Simulation summary

## YBi17Sc6O36 (No. 1)
r²SCANh results
calculated band gap: 3.5 eV

## rutile rhodium dioxide
r2SCAN results
energy of formation: -1.0 eV per atom
lab value: formation enthalpy -244.9 kJ/mol (powder, 298.15 K, solid-state EMF cell)